{"compound": "GeSi5", "space_group": "R32, #155", "method": "PET-OMat-S (machine-learned potential)", "average volume per atom [Å³ per atom]": 20.9}
{"compound": "Zn4Co3Fe", "space_group": "P4/mmm, #123", "system": "+3% biaxial strain in the (001) plane", "method": "DFT (PBEsol)", "average volume per atom [Å³ per atom]": 11.7}
{"compound": "MoHf2Se6", "space_group": "C2/m, #12", "method": "SOGGA", "remark": "doubtful: it includes the strain energy of another functional's geometry", "ΔEf [eV/atom]": -0.92}
{"compound": "AlFeNaH6", "space_group": "P312, #149", "method": "TASK", "remark": "doubtful", "reciprocal of the direction-averaged inverse hole effective mass [mₑ]": 6.994}
{"compound": "CdO", "space_group": "P63mc, #186", "method": "HSE06 hybrid DFT", "calculated Eg (direct) [eV]": 1.039, "measured": "CdO (Fm-3m): smallest direct gap = 2.29 eV (polycrystal, optical, degenerate n-type, annealed at 1000 C, Burstein-shifted, photocurrent spectroscopy)"}
{"compound": "LuTaO4", "space_group": "Cmc21", "system": "+3% uniaxial strain along [001]", "method": "r2SCAN meta-GGA", "reciprocal of the direction-averaged inverse hole effective mass [mₑ]": 2.028, "ΔE vs. the undeformed cell [meV per atom]": 7.618, "uniaxial normal stress (compression negative) [GPa]": 6.351}
{"compound": "InSbS2", "space_group": "R3m, #160", "method": "HSE06 hybrid DFT", "calculated Eg (direct) [eV]": 0.869, "reciprocal of the direction-averaged inverse hole effective mass [mₑ]": 0.503}
{"compound": "In2Li3", "space_group": "R-3m, #166", "system": "-0.5% biaxial strain in the (0001) plane", "method": "r2SCAN meta-GGA", "average volume per atom [Å³ per atom]": 18.6, "measured": "unstrained In2Li3 (R-3m): volume = 19.18 Å³/atom (diffraction)"}
{"compound": "RhBa3C3N3", "space_group": "P63/m, #176", "system": "-0.8% uniaxial strain along [11-20]", "method": "PET-OMat-S (machine-learned potential)", "average volume per atom [Å³ per atom]": 22.2}
{"compound": "AlInPAs", "space_group": "P3m1, #156", "system": "-3% uniaxial strain along [1-100]", "method": "HSE06 hybrid DFT", "average transverse strain [%]": 0.781}
{"compound": "Sn4VS10", "space_group": "P-3m1, #164", "system": "on the lattice of VSn4Se10", "method": "r2SCAN+D3(BJ)", "density of states within about 0.4 eV of the Fermi energy [states/eV per atom]": 0.195, "spin polarisation near the Fermi level [%]": 87.24, "maximum local spin moment [μB]": 1.619}
{"compound": "Sc2S2Te", "space_group": "Immm, #71", "method": "r2SCAN meta-GGA", "lattice constant a [Å]": 3.916, "unit-cell parameter b [Å]": 5.100, "c lattice constant [Å]": 12.64, "calculated density [g/cm3]": 3.705, "mean nearest-neighbor separation [Å]": 2.640}
{"compound": "Co2Ru4Ni6Cu3", "space_group": "C2/m", "method": "DFT (PBEsol)", "density of states within about 0.4 eV of the Fermi energy [states/eV per atom]": 1.202, "spin polarisation near the Fermi level [%]": -12.74, "maximum local spin moment [μB]": 0.962}
{"compound": "ordered ZnS0.75Te0.25", "space_group": "R3m, #160", "system": "at 6 GPa", "method": "Stillinger-Weber (force field)", "average volume per atom [Å³ per atom]": 21.2}
{"compound": "Al3InN2As2", "space_group": "Cm, #8", "system": "at 6 GPa", "method": "DFT-LDA", "density of states within about 0.2 eV of the Fermi energy [states/eV per atom]": 0.056}
{"compound": "GeSe2", "space_group": "I-42d, #122", "system": "+2.4% biaxial strain in the (001) plane", "method": "PET-OMat-S (machine-learned potential)", "average volume per atom [Å³ per atom]": 30.6}
{"compound": "wurtzite MgTe", "method": "MS-B86bl", "remark": "doubtful: it includes the strain energy of another functional's geometry", "energy difference ΔE with respect to the P-3m1 phase [meV per atom]": -62.01}
{"compound": "C16H6N4O4", "space_group": "P21", "method": "HSE06+D3(BJ)", "average volume per atom [Å³ per atom]": 10.9, "measured": "volume = 10.83 Å³/atom (100 K, diffraction)"}
{"compound": "SnSb3", "space_group": "R-3m, #166", "method": "WC", "density of states within about 0.2 eV of the Fermi energy [states/eV per atom]": 0.317}
{"compound": "TiLiNa2Cl6", "space_group": "P-3m1, #164", "method": "DFT (PBEsol)", "ΔEf [eV/atom]": -1.71}
{"compound": "InKP2S7", "space_group": "C2, #5", "system": "at 2 GPa", "method": "r2SCAN meta-GGA", "largest K–ligand distance in the first coordination shell [Å]": 3.470, "(V − V0)/V0 [%]": -8.370}
{"compound": "Hg2Cd2MgS5", "space_group": "R3m, #160", "system": "at 6 GPa", "method": "r2SCAN meta-GGA", "average volume per atom [Å³ per atom]": 23.1}
{"compound": "WZn2O4", "space_group": "C2/c, #15", "method": "DFT (PBEsol)", "reciprocal of the direction-averaged inverse hole effective mass [mₑ]": 0.440}
{"compound": "CdFe5", "space_group": "Cmmm, #65", "system": "on the lattice of Fe5Zn", "method": "DFT (PBEsol)", "density of states within about 0.2 eV of the Fermi energy [states/eV per atom]": 0.841, "spin polarisation near the Fermi level [%]": -10.77, "maximum local spin moment [μB]": 2.282}
{"compound": "VTaNb2Ge4Sb4", "space_group": "I4mm, #107", "method": "DFT (PBEsol)", "density of states within about 0.4 eV of the Fermi energy [states/eV per atom]": 0.315}
{"compound": "Mn3Sr2Sb2O2", "space_group": "I4/mmm, #139", "system": "spins ferromagnetic", "method": "r2SCAN meta-GGA", "ΔEf [eV/atom]": -1.45}
{"compound": "InAuAg2", "space_group": "P4/mmm, #123", "system": "on the lattice of Ni2AuIn", "method": "r2SCAN meta-GGA", "calculated bandgap energy [eV]": 0.00}
{"compound": "rhombohedral Bi", "space_group": "R-3m, #166", "system": "+2% biaxial strain in the (10-10) plane", "method": "r2SCAN meta-GGA", "average volume per atom [Å³ per atom]": 37.6, "measured": "unstrained Bi (R-3m): volume = 35.39 Å³/atom (diffraction)"}
{"compound": "Cd8SeS3Te4", "space_group": "C2, #5", "method": "Stillinger-Weber (force field)", "lowest optical phonon frequency at Γ (imaginary shown as negative) [cm-1]": 62.19}
{"compound": "TiTe2", "space_group": "P63mc, #186", "method": "r2SCAN+D3(BJ)", "density of states within about 0.2 eV of the Fermi energy [states/eV per atom]": 0.434}
{"compound": "InNiPd2", "space_group": "P4/mmm, #123", "system": "on the lattice of Pd2AuIn", "method": "r2SCAN meta-GGA", "density of states within about 0.2 eV of the Fermi energy [states/eV per atom]": 0.775, "average electron speed at the Fermi level [10⁵ m/s]": 2.959, "spin polarisation near the Fermi level [%]": -72.41, "second-order elastic constant C33 [GPa]": 128.1, "second-order elastic constant C44 [GPa]": 40.73, "maximum local spin moment [μB]": 0.740}
{"compound": "In2AlPdRh2Zr3", "space_group": "Amm2, #38", "method": "HSE06 hybrid DFT", "calculated bandgap energy [eV]": 0.00}